Calculations on cubic Al3InP4 [P-43m, #215] with PET-OMAD-S (machine-learned potential) (remark: without LO-TO splitting) yield a highest optical phonon frequency at Γ of 420 cm^-1.
Calculations on trigonal MoSe3TeW [P3m1, #156] (uniaxial strain ∥ [1-100]: -2.25%, transverse dimensions constant) with HSE06@PBE yield a computed minimum direct energy gap of 1.726 eV.
With PET-OMAD-S (machine-learned potential), we obtain for cubic ClO4Rb [F-43m, #216] ((001) plane strained biaxially by +2.4%) a cell volume per atom of 19.1 Å³/atom. As measured, unstrained ClO4Rb (F-43m) has a volume of 18.65 Å³/atom (diffraction).
Calculations on tetragonal HgNa2O2 [I4/mmm, #139] ((001) plane strained biaxially by +0.8%) with HSE06@PBE yield a computed VBM–CBM gap of 3.19 eV.
Calculations on In2GaAs3 [Imm2] (+4.5% shear strain between [001] and [100]) with PBE (remark: without LO-TO splitting) yield a highest optical phonon frequency at Γ of 235 cm^-1.
Calculations on 4H-SiC [P63mc] (-1.6% biaxial strain in the (11-20) plane) with PBE+rVV10L yield a computed minimum direct energy gap of 3.308 eV. In the lab, unstrained SiC (cubic, F-43m) shows a smallest direct gap of 6.0 eV (300 K).
With HSEsol, we obtain for ScInN2 [P4/mmm] (-3% uniaxial strain along [110]) a computed minimum direct energy gap of 2.155 eV.
With PW91, we obtain for orthorhombic O6Si2Ti [C222, #21] (+3% biaxial strain parallel to (001), zero out-of-plane strain) an elastic strain energy of 19.29 meV atom⁻¹ and an average in-plane stress (tensile positive) of 6.483 GPa.
With r²SCAN, we obtain for Ga3AlAsP2Sb [Pmm2] a cell volume per atom of 22.9 Å³/atom.
With HSEsol, we obtain for tetragonal GeO6Zr2 [I4/mmm, #139] a computed VBM–CBM gap of 1.03 eV.
With PBEsol, we obtain for 4H-elemental silicon [P63/mmc, #194] a lowest zone-center optical phonon frequency (negative if imaginary) of 84.05 cm^-1.
With r2SCAN+D4, we obtain for orthorhombic HInO2 [Pmn21, #31] ((001) plane strained biaxially by -1.2%) an electron effective mass m* of 0.27 m0.
With PBEsol, we obtain for columbium a cell volume per atom of 17.5 Å³/atom. Experimentally, it has a volume of 17.98 Å³/atom (diffraction).
With WC, we obtain for hexagonal CCaFKO3 [P-6m2, #187] ((0001) plane strained biaxially by -3.6%) an elastic strain energy of 17.16 meV atom⁻¹ and an average in-plane stress (tensile positive) of -5.897 GPa.
With PBEsol, we obtain for gamma-P3N5 [Imm2] (+2.4% biaxial strain in the (001) plane, other dimensions held) a harmonic mean of the directional hole effective masses of 0.939 m0, an elastic strain energy of 17.50 meV atom⁻¹ and an average in-plane stress (tensile positive) of 12.29 GPa.
With PBE, we obtain for orthorhombic KLaO6Ti2 [Pmm2, #25] (remark: doubtful: it includes the strain energy of another functional's geometry) a formation energy per atom of -3.02 eV/atom.